DFT results

| Crystal | Symmetry | System | Theory | Remark | Result | experiment |
|---|---|---|---|---|---|---|
| Sr4AsP | #63 | - | DFT (PBEsol) | - | arithmetic mean of the Voigt and Reuss shear moduli 24.88 GPa; Hill-averaged Young's modulus 60.17 GPa; Poisson's ratio (Voigt–Reuss–Hill average) 0.209; longitudinal sound speed in the polycrystalline material 4.050 km s⁻¹; transverse elastic wave velocity in the polycrystal 2.456 km s⁻¹; θD^el 258.3 K | - |
| MgHgSi2P4 | #82 | - | DFT (PBEsol) | - | conduction-band effective mass 0.27 m_e | - |
| RuIrGa2 | #225 | - | DFT (PBEsol) | - | compression modulus 240 GPa | - |
| full-Heusler TiNi2Sn | - | - | DFT (PBEsol) | without LO-TO splitting | highest optical phonon frequency at Γ 216 cm⁻¹ | - |
| Ag3TiF7 | #160 | -2% strain applied along the [11-20] axis | DFT (PBEsol) | - | lowest Γ-point phonon frequency excluding acoustic modes (imaginary reported as negative) 43.58 cm⁻¹; average ε∞ 3.976; orientationally averaged refractive index in the long-wavelength limit 1.994 | - |
| Zr2Se | P63/mmc | +1.5% biaxial strain in the (11-20) plane, other dimensions held | hybrid DFT (HSE06) | without LO-TO splitting | highest optical phonon frequency at Γ 235 cm⁻¹ | - |
| P2Se | P21/m | - | HSE06+D3(BJ) | - | calculated bandgap 0.66 eV | - |
| La2Ni2O3N | #69 | - | hybrid DFT (HSE06) | - | volume per atom 13.1 A^3/atom | - |
| dizirconium silicide (Zr2Si) | #140 | - | PET-OMAD-S (machine-learned potential) | - | arithmetic mean of the Voigt and Reuss shear moduli 72.94 GPa; Hill-averaged Young's modulus 180.2 GPa; C11 203.6 GPa; C12 60.28 GPa; C13 79.80 GPa; C33 172.8 GPa | - |
| MgCdCu2 | Fm-3m | - | DFT (r2SCAN) | - | formation energy -0.03 eV per atom | - |
| α-beryllium sulfate | - | - | DFT (LDA) | - | volume per atom 11.2 A^3/atom | volume 11.59 Å³/atom (diffraction) |
| NaAlZrO4 | I-4 | - | DFT (PBEsol) | - | θD^el 338.8 K | - |
| Ba2AuSb | P4/mmm | - | vdW-DF3-opt1 | - | volume per atom 33.6 A^3/atom | - |
| Co4HfZrSi4 | Cmmm | - | mBEEF | - | electronic density of states near the Fermi level (within about 0.2 eV) 0.399 states/eV per atom | - |
| Cu3Zn5 | Cmmm | - | DFT (r2SCAN) | - | electronic density of states near the Fermi level (within about 0.2 eV) 0.227 states/eV per atom | - |
| Sr6GeO8 | #225 | - | hybrid DFT (HSE06) | - | formation energy -2.58 eV per atom | - |